Computed values

PBEsol run on MnCoW2O8 [P2], -2.25% uniaxial deformation along [001] finished: volume = 11 Å³ per atom
PBEsol run on Sc5Al3N8 [R-3m] finished: volume = 10 Å³ per atom
PBE run on MnFe2Co [P-6m2] (remark: doubtful) finished: volume = 11 Å³ per atom
rVV10 run on Ge2SbAlTe5 [P3m1] finished: volume = 30 Å³ per atom
PET-MAD-S 1.6 (machine-learned potential) run on Y-123 (YBa2Cu3O7) finished: volume = 13 Å³ per atom; vs observed: volume = 13.24 Å³/atom (diffraction)
GFN1-xTB (tight binding) run on Ge5Si3 [Pmm2] finished: volume = 23 Å³ per atom
SevenNet-0 (machine-learned potential) run on zirconium germanate [P4/nbm] finished: volume = 11 Å³ per atom; vs observed: ZrGeO4 (I41/a): volume = 10.41 Å³/atom (diffraction)
MACE-MPA-0 (machine-learned potential) run on Mg3ZnO4 [Imm2], -1% uniaxial deformation along [100] finished: volume = 11 Å³ per atom
optB88-vdW run on Ge2BiSb3Te8 [C222] finished: volume = 33 Å³ per atom
r2SCAN run on HfTiO4 [P-4m2] finished: volume = 10 Å³ per atom
PBEsol run on ZrSeO4 [P2/m], at 7.5 GPa finished: volume = 12 Å³ per atom
PBE+U run on KBa2Ni3O6 [Fmmm] finished: volume = 15 Å³ per atom
PBEsol run on ZrHfO4 [P-4m2] finished: volume = 11 Å³ per atom
r²SCAN+D3(BJ) run on TaWSe4 [P-3m1], -0.5% biaxial strain in the (0001) plane finished: volume = 21 Å³ per atom
CHGNet 0.3.0 (machine-learned potential) run on Ba3Ti2PbO9 [Amm2], 8 GPa finished: volume = 14 Å³ per atom
PBEsol run on Li4CoZnIn2 [R3m] finished: volume = 15 Å³ per atom